First-principles data

RhLaAs in I41md, no. 109, -2.25% biaxial strain in the (001) plane by SOGGA -> average volume per atom 20.8 Å3/atom; vs lab value: unstrained RhLaAs (I41md): volume = 21.84 Å³/atom (diffraction)
Mg2Ni in I4/mcm by r2SCAN meta-GGA -> average volume per atom 16.8 Å3/atom; vs lab value: Mg2Ni (P6222): volume = 17.25 Å³/atom (diffraction)
InCd2CuS4 in I-42m, no. 121 by HISS -> calculated energy gap 2.11 eV
Ca5SrTe6 in C2/m, no. 12 by r2SCAN meta-GGA (remark: doubtful) -> electron effective mass 0.36 m_0
LiH in Fm-3m by DFT-LDA -> Voigt–Reuss–Hill shear modulus 49.08 GPa, modulus of elasticity (Hill average) 105.2 GPa, stiffness matrix element C11 102.0 GPa, stiffness matrix element C12 10.54 GPa, stiffness matrix element C44 51.46 GPa, Poisson's ratio from the Hill-averaged bulk and shear moduli 0.072; vs lab value: shear modulus = 35.6 GPa (polycrystal, 298 K, 7Li isotope, ultrasound), Young's modulus = 77.6 GPa (powder, ultrasonic pulse-echo), C11 = 65.31 GPa (single crystal, 298 K, natural Li isotopes, adiabatic), C12 = 14.93 GPa (B1, single crystal, 298 K), C44 = 46.2 GPa (NaCl type, single crystal, 298 K, 7Li isotope, ultrasonic), Poisson's ratio = 0.106 (isotropic average of measured elastic constants)
Sr2CaRuO6 in I4/m by r2SCAN meta-GGA -> electronic DOS in a window of about ±0.2 eV centered on the Fermi energy 0.312 states/eV per atom, spin polarisation of the electronic states near the Fermi level 99.99 %, maximum site-projected spin moment 1.207 μ_B
CoNi3Pd2 in P3m1 by TASK -> electronic DOS in a window of about ±0.2 eV centered on the Fermi energy 1.231 states/eV per atom, spin polarisation of the electronic states near the Fermi level -72.50 %, maximum site-projected spin moment 2.031 μ_B
MoW3S3Se5 in P3m1, no. 156, at 4.5 GPa by HSE06+D3(BJ) (remark: without LO-TO splitting) -> highest phonon wavenumber at q = 0 (without LO–TO splitting) 457 cm-1
ordered Mo0.5W0.5Ge2 in Cmmm, no. 65, at 9 GPa by LAK -> electronic DOS in a window of about ±0.2 eV centered on the Fermi energy 0.107 states/eV per atom
B3GaP4 in P3m1, no. 156 by MACE-MPA-0 (machine-learned potential) -> E_form -0.22 eV/atom
ordered PtSe0.75S0.25 in I-42m, no. 121 by r2SCAN+rVV10 -> calculated energy gap 0.32 eV
In2RhPd in Fm-3m, no. 225, on the lattice of PdNiIn2 by PBEsol+DMFT -> largest screened d-shell local moment in the paramagnetic phase 0.075 μ_B, largest instantaneous d-electron local moment 1.098 μ_B, quasiparticle mass renormalisation 1.065
BaCu2GaS4 in I-42m by PET-OMAD-S (machine-learned potential) (remark: without LO-TO splitting) -> highest phonon wavenumber at q = 0 (without LO–TO splitting) 363 cm-1
SnCu2Au2Sb in I4mm, no. 107, +2% biaxial strain in the (001) plane, other dimensions held by r2SCAN meta-GGA -> electronic DOS in a window of about ±0.2 eV centered on the Fermi energy 0.290 states/eV per atom, mean in-plane stress (negative in compression) 3.493 GPa
ordered Ba0.5Sr0.5Ag2 in Immm, no. 71 by SG4 -> average volume per atom 27.0 Å3/atom
Ag4Zn2Si2Se7S in P1 by DFT (PBEsol) -> D_calc 5.418 g/cc, average nearest-neighbor distance 2.346 Å, unit-cell parameter a 6.623 Å, lattice constant b 6.848 Å, unit-cell edge length c 8.131 Å, mean bond length at the S site for 4-fold coordination 2.365 Å
CuZr2Hf in P4/mmm, no. 123, +1.6% biaxial strain in the (001) plane, other dimensions held by DFT (PBEsol) (remark: without LO-TO splitting) -> highest phonon wavenumber at q = 0 (without LO–TO splitting) 171 cm-1
Pt4Cu in I4/mmm by DFT-LDA -> electronic DOS in a window of about ±0.2 eV centered on the Fermi energy 1.571 states/eV per atom
zinc-blende CdTe in F-43m, no. 216, +1.6% uniaxial strain along [110] by DFT-LDA -> lowest zone-center optical phonon frequency (negative if imaginary) 148.0 cm-1
ZrPtNi4 in F-43m, at 2.5 GPa by HSE03 -> calculated energy gap 0.00 eV
C49 ZrSi2, at 6 GPa by HSE06 hybrid DFT -> electronic DOS in a window of about ±0.2 eV centered on the Fermi energy 0.194 states/eV per atom
PtCaAs2O8 in C2/m, no. 12, -1% biaxial strain in the (001) plane by HSE06 hybrid DFT -> calculated direct gap Eg,dir 3.575 eV, energy difference ΔE with respect to the unstrained lattice 1.170 meV/atom, mean in-plane stress (negative in compression) -1.406 GPa
ZnNiSc2 in Amm2, no. 38, on the lattice of Y2NiZn by r2SCAN meta-GGA -> lowest zone-center optical phonon frequency (negative if imaginary) 65.59 cm-1
Ag2BaGe2 in I4/mmm, no. 139 by rev-vdW-DF2 -> electronic DOS in a window of about ±0.2 eV centered on the Fermi energy 0.374 states/eV per atom